Compound; Symmetry; Functional; Remark; Result; measured
orthorhombic C₂Cr₃; -; rVV10; -; "G_iso 162 GPa; isotropic Young's modulus 414 GPa; isotropic Poisson's ratio 0.277; second-order elastic constant C11 462 GPa; second-order elastic constant C12 212 GPa; second-order elastic constant C13 227 GPa"; shear modulus = 182 GPa (polycrystal, ultrasonic interferometry), Young's modulus = 386 GPa (297 K), Poisson's ratio = 0.28
antifluorite Li₂Se; -; LAK; -; unit-cell edge length a 6.025 Å; a = 6.002 Å (antifluorite)
skutterudite CoP₃; -; optB88-vdW; -; unit-cell edge length a 7.758 Å; a = 7.707 Å (skutterudite, 298 K)
S₃SnTl₂; C2/m; r2SCAN, corrected for spin-orbit coupling; -; computed energy band gap 1.03 eV; band gap = 1.44 eV (monoclinic)
K2AgIn3Se6; C2/c; vdW-DF2; -; formation energy -0.79 eV atom⁻¹; -
macedonite (O₃PbTi); -; BEEF-vdW; -; formation energy -2.35 eV atom⁻¹; formation enthalpy = -1195 kJ/mol (298 K)
BaGd₂O₅Zn; Pnma; r2SCANh; -; formation energy -3.10 eV atom⁻¹; -
α-MnS; Fm-3m; r2SCAN+D3; D3 may have made this false; formation energy -1.16 eV atom⁻¹; formation enthalpy = -213.8 kJ/mol, or -1.108 eV/atom (alabandite, 298.15 K)